fluorite-type Al₂Cu
functional: PBEsol
density: 4.137 g/cm³
mean distance to the nearest neighbour: 2.484 Å
lattice constant a: 5.736 Å
mean distance from the Al site to its 6 nearest neighbours: 2.612 Å
experiment: Al2Cu (khatyrkite, I4/mcm): density = 4.42 g/cm³ (calculated from X-ray cell, natural crystal with minor Zn)

černýite (Cu₂CdSnS₄)
functional: PBE
density: 4.621 g/cm³
mean distance to the nearest neighbour: 2.378 Å
lattice constant a: 5.634 Å
lattice constant c: 11.02 Å
mean distance from the Cd site to its 4 nearest neighbours: 2.571 Å
experiment: density = 4.75 g/cm³ (tetragonal), a = 5.586, c = 10.834 Å (stannite, 300 K)

Ga₃PBiSb (#156)
functional: PBEsol
density: 5.937 g/cm³
mean distance to the nearest neighbour: 2.521 Å
lattice constant a: 4.213 Å
lattice constant c: 10.39 Å
mean distance from the Bi site to its 4 nearest neighbours: 2.683 Å

NbMoSe3Te (P3m1)
functional: rev-vdW-DF2
density: 6.849 g/cm³
mean distance to the nearest neighbour: 2.608 Å
lattice constant a: 3.428 Å
lattice constant c: 26.37 Å
mean distance from the Nb site to its 6 nearest neighbours: 2.645 Å

fluorite-type CoSi2 (Fm-3m), +1.5% biaxial strain in the (001) plane
functional: PBEsol
density: 4.997 g/cm³
mean distance to the nearest neighbour: 2.317 Å
shortest distance from Si to its first shell of neighbours: 2.317 Å
longest distance from Si to its first shell of neighbours: 2.317 Å
strain normal to the (001) plane: -1.725 %
experiment: unstrained CoSi2 (Fm-3m): density = 4.9 g/cm³ (300 K)

Sn₃SSe₂ (#164)
functional: PBEsol
density: 5.942 g/cm³
mean distance to the nearest neighbour: 2.928 Å
lattice constant a: 4.162 Å
lattice constant c: 10.17 Å
mean distance from the Sn site to its 6 nearest neighbours: 2.942 Å

delafossite PdCoO₂ (#166)
functional: PBE
density: 7.777 g/cm³
mean distance to the nearest neighbour: 1.936 Å
lattice constant a: 2.861 Å
lattice constant c: 17.83 Å
mean distance from the Pd site to its 2 nearest neighbours: 2.010 Å
experiment: a = 2.83, c = 17.73 Å (3R delafossite, 300 K)

SiSn (Imm2)
functional: PBE
density: 4.394 g/cm³
mean distance to the nearest neighbour: 2.557 Å
lattice constant a: 4.231 Å
lattice constant b: 4.296 Å
lattice constant c: 30.52 Å
mean distance from the Sn site to its 4 nearest neighbours: 2.693 Å

TiAlP₂ (#115)
functional: PBE
density: 2.636 g/cm³
mean distance to the nearest neighbour: 2.402 Å
lattice constant a: 3.881 Å
lattice constant c: 5.722 Å
mean distance from the P site to its 4 nearest neighbours: 2.411 Å

Be₂Ge (#225), (110) biaxial strain, ε = +1.5%
functional: PBEsol
density: 3.880 g/cm³
mean distance to the nearest neighbour: 2.319 Å
shortest distance from Be to its first shell of neighbours: 2.319 Å
longest distance from Be to its first shell of neighbours: 2.335 Å
strain normal to the (110) plane: -0.715 %

WCrO₆ (#103)
functional: PBEsol
density: 5.567 g/cm³
mean distance to the nearest neighbour: 1.730 Å
lattice constant a: 4.968 Å
lattice constant c: 8.019 Å
mean distance from the Cr site to its 5 nearest neighbours: 1.746 Å

TiAl (#187)
functional: PBE
density: 3.717 g/cm³
mean distance to the nearest neighbour: 2.855 Å
lattice constant a: 2.886 Å
lattice constant c: 4.635 Å
shortest distance from Al to another atom: 2.855 Å
experiment: TiAl (P4/mmm): density = 3.91 g/cm³

Ge11Sn (Cm)
functional: r2SCAN
density: 5.331 g/cm³
mean distance to the nearest neighbour: 2.469 Å
lattice constant a: 17.73 Å
lattice constant b: 4.068 Å
lattice constant c: 8.143 Å
β of the conventional cell: 103.3 °

Sn₂SbAuTe₅ (#156)
functional: rev-vdW-DF2
density: 7.364 g/cm³
mean distance to the nearest neighbour: 3.019 Å
lattice constant a: 4.367 Å
lattice constant c: 16.31 Å
mean distance from the Sn site to its 6 nearest neighbours: 3.133 Å

KSnSb (#186)
functional: r2SCAN
density: 4.200 g/cm³
mean distance to the nearest neighbour: 3.132 Å
lattice constant a: 4.411 Å
lattice constant c: 13.12 Å
mean distance from the Sb site to its 3 nearest neighbours: 2.917 Å
experiment: a = 4.35, c = 13.141 Å (diffraction)

WHfSTe₃ (#156)
functional: rVV10
density: 8.199 g/cm³
mean distance to the nearest neighbour: 2.747 Å
lattice constant a: 3.619 Å
lattice constant c: 13.88 Å
mean distance from the Hf site to its 6 nearest neighbours: 2.881 Å